Simulation summary

Q: What does HSE give for LiCdBO3 [P-1]?
A: The mean atomic volume is 11 Å3/atom.
When it is measured, the volume is 10.99 Å³/atom (diffraction).

Q: What does r²SCAN give for Cu2ZnSiSe4 [P1]?
A: The mean atomic volume is 21 Å3/atom.

Task: estimate the rVV10 result for Sn2InSbSe5 [Cmc21].
Answer: mean atomic volume 28 Å3/atom

Q: What does HSE give for yttrium bismuth copper oxide (Y2BiCu3O6) [C2/m]?
A: The mean atomic volume is 16 Å3/atom.

Task: estimate the GGA-PBEsol result for Cu4Hg2Ge2Te7S [P1].
Answer: mean atomic volume 27 Å3/atom

Task: estimate the r2SCAN+rVV10 result for strontium technetium oxide (SrTcO3) [C2/m].
Answer: mean atomic volume 15 Å3/atom

Task: estimate the GGA-PBEsol result for YScCTe [P63mc].
Answer: mean atomic volume 20 Å3/atom

Q: What does PET-OMat-S+D3(BJ) (machine-learned potential) give for BeHgZnTe3 [Imm2]?
A: The mean atomic volume is 28 Å3/atom.

Q: What does r²SCAN give for lead tin sulfide (Pb3Sn2S5) [C2/m]?
A: The mean atomic volume is 26 Å3/atom.

Q: What does LDA give for In3P2Sb [I-4m2]?
A: The mean atomic volume is 28 Å3/atom.

Q: What does GGA-PBEsol give for BaSrSnBiO6 [F-43m]?
A: The mean atomic volume is 15 Å3/atom.

Task: estimate the r2SCAN+SOC result for hafnium arsenide (Hf2As) [P-62m].
Answer: mean atomic volume 19 Å3/atom

Task: estimate the PET-MAD-S 1.6+D3(BJ) (machine-learned potential) result for Mg3ZnHgSTe4 [Cm].
Answer: mean atomic volume 30 Å3/atom

Q: What does GGA-PBEsol give for sodium silver carbide (NaAgC2) [P4/mmm]?
A: The mean atomic volume is 18 Å3/atom.

Task: estimate the PET-MAD-S 1.6 (machine-learned potential) result for BaZn2Ga5 [Immm].
Answer: mean atomic volume 20 Å3/atom

Q: What does GGA-PBEsol give for the Fe-Ru-Co-Ni compound FeRuCo6Ni6 [Amm2]?
A: The mean atomic volume is 11 Å3/atom.

Q: What does r²SCAN give for MnNi3TeSe3 [R3m]?
A: The mean atomic volume is 20 Å3/atom.

Task: estimate the HISS result for K6H4ClF [C2/m].
Answer: mean atomic volume 24 Å3/atom

Task: estimate the GGA-PBEsol result for Gd2Pd4Si3Ge [Amm2].
Answer: mean atomic volume 17 Å3/atom

Q: What does HSE give for Ga4Al2PSb5 [R3]?
A: The mean atomic volume is 27 Å3/atom.

Q: What does r²SCAN give for lanthanum aluminum tin silicide (LaAl2SnSi) [Cmcm]?
A: The mean atomic volume is 22 Å3/atom.

Task: estimate the r²SCAN result for the Ni-Pd-In-Sn compound Ni4Pd2InSn [Amm2].
Answer: mean atomic volume 14 Å3/atom

Q: What does MACE-MPA-0 (machine-learned potential) give for chromium titanium hafnium nitride (CrTiHfN3) [P3m1] (remark: not the ground state)?
A: The mean atomic volume is 10 Å3/atom.

Q: What does rev-vdW-DF2 give for TaSn3Te4S2Se2 [Pm]?
A: The mean atomic volume is 28 Å3/atom.